Computed values

VASP (PBEsol) gives SnO (dopant: Li, doping density: 10^19.15/cm³, growth: 540 °C at anion share 1) a log10 of the hole concentration in cm⁻³ of 19.43, an acceptor energy level of 0.0606 eV and a supersaturation expressed as a chemical potential difference of -0.0703 eV.
r2SCAN+rVV10 predicts that Sc₅Li₄Po₆Te₄ (001) (No. 12) has a surface energy per unit area of 0.40 J m⁻².
HSE06 gives LuKO₂ (No. 166) a calculated bandgap energy of 5.44 eV.
r2SCAN gives Al₃Li₂AsO₈ (11-23) (No. 166) (remark: may be polar) a surface energy per unit area of 1.70 J m⁻².
r2SCAN gives Ru₃ThB₂ (No. 191) a V/N of 13.5 Å3/atom. In experiments on Ru3ThB2 (P6/mmm), the volume is 13.54 Å³/atom (diffraction).
HSE06, with the vacuum from r2SCAN predicts that Sc₄O₅S (0001) (No. 164) has an ionisation potential at the HSE06 level of 5.91 eV and an electron affinity (EA) from the HSE06 hybrid functional of 2.71 eV.
r2SCAN gives CdMg₄O₅ (No. 12) a total magnetic moment per atom of 0.00 μ_B/atom.
r2SCAN+rVV10 gives Be₂CaP₂ (01-11) (No. 164) an ionization potential of 3.93 eV.
r2SCAN+rVV10 predicts that SrK₂O₂ (No. 164) has a formation enthalpy of -1.85 eV per atom.
r2SCAN predicts that the (11-2) surface of AcCuC (C2/m) has a work function Φ of 2.65 eV.
r2SCAN gives Mo3Be (Pm-3n) a total magnetic moment per atom of 0.00 μ_B/atom.
r2SCAN gives AlCsS₂ (No. 15) a density of 2.97 g/cm3, a signed distance to the hull of all other phases (positive above) of -80 meV atom⁻¹ and an E_coh of 4.10 eV per atom.
r2SCAN gives Hf₅TlN₄ (No. 166) a density of 13.98 g/cm3, a signed distance to the hull of all other phases (positive above) of 64 meV atom⁻¹, an E_coh of 6.81 eV per atom and a DOS at E_F of 0.35 per eV per atom.
Our DFT code (r2SCAN) predicts that SnSe (dopant: Na, doping density: 10^19.05/cm³, growth: 700 °C at anion share 0.6) (remark: in holes, at the solubility limit) has a log10 of the doping limit per cubic centimeter of 20.62.
VASP (PBEsol) gives GeO2, doped with 10^15.6 cm⁻³ Al, grown at 900 °C with anion share 1 and 10^0 bar of hydrogen, annealed at 650 °C (remark: hydrogen from H2 or its compound with the anion, whichever gives it the lower chemical potential) an acceptor energy level of 0.112 eV.
r2SCAN+rVV10 gives smithsonite (ZnCO₃) (No. 167) a total magnetic moment per atom of 0.00 μ_B/atom.
r2SCAN predicts that PtSrP (10-1) (No. 14) has a work function Φ of 3.12 eV.
PBEsol with the dimer method predicts that Hg displaced from its lattice site in AlAs at −2.5% strain has a recombination barrier of 0.0845 eV.
r2SCAN gives the (210) surface of SrPd3 (Pm-3m) a work function Φ of 3.32 eV.
r2SCAN+rVV10 predicts that Pt₂HfLu (No. 59) has a density of 15.92 g/cm3, a signed distance to the hull of all other phases (positive above) of 28 meV atom⁻¹, an E_coh of 7.14 eV per atom and a DOS at E_F of 0.51 per eV per atom.
r2SCAN+rVV10 predicts that β-CdO₂H₂ has a V/N of 9.7 Å3/atom. Measurements on CdO2H2 (Cm) find a volume of 9.85 Å³/atom (diffraction).
r2SCAN+rVV10 gives Al₅AgSe₈ (No. 216) a formation enthalpy of -0.87 eV per atom.
r2SCAN gives Ga₆ZnBeAs₈ (No. 216) a V/N of 21.9 Å3/atom.
PBE gives TiZrAs (110) (No. 129) a surface energy per unit area of 1.72 J m⁻².